TaNbN2 [Pm], start: r²SCAN; G0W0@r2SCAN; excited-electron lifetime at 2 eV from one-shot GW: 12.2 fs; mean free path for inelastic scattering of 2 eV electrons at the G0W0 level: 3.4 nm; hot-hole lifetime at 2 eV (G0W0): 16.6 fs; hole IMFP at 2 eV (G0W0): 5.1 nm; mean free path for inelastic scattering of 5 eV electrons at the G0W0 level: 0.7 nm
InGa12AlN14 [P3]; HSE; calculated band gap: 3.08 eV
BaZn(BO3)F [P-6]; DD-r2SCANH with spin-orbit coupling; calculated band gap: 7.31 eV; vs expt.: optical gap = 5.56 eV (UV cut-off)
MgHf3S6 [R-3]; r2SCAN+rVV10; formation enthalpy: -1.75 eV/atom